Crystal  Symmetry  System  Functional  Remark  Result  lab value
tetragonal NaZnCdGaO4  I-4, tetragonal  -  hybrid DFT (HSE06)  -  average volume per atom 13.4 Å³/atom  -
tetragonal CuAg2SnSe4  I-4, tetragonal  -  PET-OMat-S (machine-learned potential)  without LO-TO splitting  maximum zone-center phonon frequency (no LO-TO splitting) 205 cm^-1  -
monoclinic ordered Ga1.5Al0.5NP  Cm, monoclinic  -0.75% uniaxial deformation along [010]  DFT (PBEsol)  without LO-TO splitting  maximum zone-center phonon frequency (no LO-TO splitting) 558 cm^-1  -
Ga5P3AsSb  R3m  -  DFT (r2SCAN)  without LO-TO splitting  maximum zone-center phonon frequency (no LO-TO splitting) 373 cm^-1  -
monoclinic Mg2BN2Cl  C2/c, monoclinic  -  PBEsol0  -  computed direct gap Eg,dir 5.929 eV  -
tetragonal YPd2Ag4  I4/mmm, tetragonal  -  DFT (PBEsol)  -  computed band gap 0.00 eV  -
rhombohedral ordered In0.4Ga0.4Al0.2As  R3m, rhombohedral  -  PET-OMAD-S (machine-learned potential)  -  second-order elastic constant C44 25.61 GPa; Poisson's ratio (Voigt–Reuss–Hill average) 0.285; empirical Vickers hardness estimate 4.458 GPa; polycrystalline longitudinal sound velocity 4.376 km/s; transverse sound velocity vt of the polycrystalline aggregate 2.399 km/s; Debye characteristic temperature from elastic data 272.5 K  -
TlCu2Bi  Pmmn  -  HSEsol  -  average volume per atom 20.1 Å³/atom  -
rhombohedral ordered In0.5Ga1.5O3  R-3, rhombohedral  -  hybrid DFT (HSE06)  -  computed direct gap Eg,dir 4.140 eV  In0.5Ga1.5O3 (alloy, monoclinic beta-Ga2O3 type (dominant), C2/m): band gap = 4.55 eV (film)
rhombohedral ordered Sn2.5Si1.5Pb  R3m, rhombohedral  in the unit cell of Sn5Ge2Si3  hybrid DFT (HSE06)  -  N(E) within ~0.2 eV of EF 0.135 states/eV per atom  -
LiAlSe2O8  C2/m  -  DFT (PBEsol)  -  average volume per atom 11.8 Å³/atom  -
tetragonal ordered Cd0.8Zn0.2Se0.2Te0.8  I-4m2, tetragonal  ε_biax = -2.25% in the (001) plane  DFT (r2SCAN)  -  wavenumber of the lowest-lying optical phonon at the Brillouin zone centre (negative if imaginary) 28.13 cm^-1  -
hexagonal Ag2B  P63/mmc, hexagonal  -  DFT (PBEsol)  -  second-order elastic constant C33 191.8 GPa; second-order elastic constant C44 58.70 GPa; unscreened plasma energy averaged over polarisation directions 7.188 eV; in-plane Drude plasma frequency 6.777 eV; ħω_p,c 7.946 eV; product of resistivity and electron mean free path, averaged over directions 8.761 10⁻¹⁶ Ω m²  -
rhombohedral SrB2SiO6  R-3, rhombohedral  -  DFT (PBEsol)  doubtful  hole eff. mass (directional harmonic avg.) 2.328 mₑ  -
Zn6HfO8  Fm-3m  -  r2SCAN+D3(BJ)  -  computed direct gap Eg,dir 1.905 eV  -
orthorhombic TaMoCuPt  Pmmm, orthorhombic  -  DFT (PBEsol)  -  transverse sound velocity vt of the polycrystalline aggregate 2.390 km/s; Debye characteristic temperature from elastic data 325.9 K  -